Cs2MoOBr5 (I4mm, no. 107), (001) plane strained biaxially by +3% by r2SCAN → magnetic moment 0.1 μB per atom
W5Mo4 (I4/mmm, no. 139), -3% biaxial (100) strain at constant perpendicular cell length by PET-OMAD-S (machine-learned potential) → lowest optical phonon at the zone centre (negative if imaginary) 128.5 cm⁻¹
HgZnSe2 (Pmc21) by r2SCAN → volume 26 Å³ per atom
Ir (R-3m, no. 166) by rev-vdW-DF2 → volume 14 Å³ per atom; vs lab value: Ir (Fm-3m): volume = 14.15 Å³/atom (diffraction)
SrCu2Si2 (Fmmm) by PBEsol → lattice constant a 5.854 Å, lattice constant b 5.857 Å, lattice constant c 9.848 Å, density 5.328 g/cm³, mean distance to the nearest neighbour 2.565 Å, mean distance from Sr to its 16 nearest neighbours 3.195 Å
MgLaCo2P2 (P-3m1, no. 164) by PBEsol+SOC → density of states within about 0.2 eV of the Fermi level 0.594 states/eV per atom
α-quartz GeO2 (P3_121, no. 152) by PBEsol → lowest optical phonon at the zone centre (negative if imaginary) 114.3 cm⁻¹, mean electronic relative permittivity 3.207, long-wavelength refractive index (mean over directions) 1.791, birefringence (extraordinary less ordinary index) 0.034; vs lab value: refractive index = 1.735 (quartz), size of the birefringence = 0.04 (hexagonal); GeO2 (P42/mnm): electronic permittivity = 4.1 (in the basal plane)
LaZrBi (P4/nmm) by HSE06 → density of states within about 0.2 eV of the Fermi level 0.720 states/eV per atom, shear modulus (Hill average) 35.63 GPa, Young's modulus (Hill average) 91.91 GPa, elastic constant C11 104.0 GPa, elastic constant C12 67.93 GPa, elastic constant C13 44.93 GPa
ordered Sc0.25Ga0.25Al0.5N (Pm, no. 6), (100) plane strained biaxially by -0.5% by PBEsol → energy relative to the unstrained cell 0.621 meV/atom, mean in-plane stress, positive in tension -1.673 GPa
SrYNO (P4/mmm, no. 123) by MACE-MPA-0 (machine-learned potential) → volume 16 Å³ per atom
TiSn2Se6 (C2/m, no. 12), fixed ZrSn2Se6 cell by HSE06 (remark: doubtful) → calculated smallest direct gap 0.747 eV
Ag3Ga (Pm-3m, no. 221), +1.6% biaxial (111) strain at constant perpendicular cell length by rSCAN → calculated band gap 0.0 eV
1T-PdSe2 by r2SCAN+D3(BJ) (remark: without LO-TO splitting) → highest zone-center phonon 232 cm⁻¹; vs lab value: PdSe2 (orthorhombic puckered pentagonal layered, Pbca): highest zone-centre phonon = 271.5 cm⁻¹ (300 K, Raman)
AgAuCu2Sn8 (I4/mmm) by PBEsol → bulk modulus 72 GPa
K2LaBiSe4 (P2/m) by PET-MAD-S 1.6 (machine-learned potential) → shear modulus (Hill average) 19.66 GPa, Young's modulus (Hill average) 49.14 GPa, highest zone-centre vibration of the computed cell 158.9 cm⁻¹, Poisson's ratio (Hill average) 0.250, longitudinal speed of sound in a polycrystal 3.473 km/s, transverse speed of sound in a polycrystal 2.006 km/s
PbSi3C3Sn (Pm), -2% biaxial strain in the (001) plane by r2SCAN+rVV10 → volume 15 Å³ per atom
Mg2BN2I (C2/c, no. 15) by PBEsol+SOC → bulk modulus 69 GPa
CsCl-type CoSi (Pm-3m), +2.25% shear strain between [001] and [110] by r2SCAN (remark: without LO-TO splitting) → highest zone-center phonon 315 cm⁻¹; vs lab value: unstrained CoSi (B20 cubic, P213): highest zone-centre phonon = 423.4 cm⁻¹ (single crystal, 40 K, inelastic neutron scattering)
TaNbC (Cm) by PET-OMAD-S (machine-learned potential) → formation energy -0.6 eV per atom
FeB-type TiSi by WC → density of states within about 0.2 eV of the Fermi level 0.309 states/eV per atom
Ba2La2NaAgS6 (Amm2, no. 38) by HSE06 → volume 27 Å³ per atom
ordered ZrPTe0.5Se0.5 (Imm2, no. 44) by PBEsol → shear modulus (Hill average) 75.22 GPa, Young's modulus (Hill average) 183.8 GPa, Poisson's ratio (Hill average) 0.222, longitudinal speed of sound in a polycrystal 5.778 km/s, transverse speed of sound in a polycrystal 3.453 km/s, elastic Debye temperature 420.6 K
CdBe2S2Se (Imm2, no. 44), -1.6% uniaxial deformation along [100] by r2SCAN → lattice constant a 3.591 Å, lattice constant b 11.31 Å, lattice constant c 5.358 Å, density 4.174 g/cm³, mean distance to the nearest neighbour 2.202 Å, shortest distance from Se to its first shell of neighbours 2.239 Å
Cu2GeS3 (P31m, no. 157) by revTPSS → density of states within about 0.4 eV of the Fermi level 0.382 states/eV per atom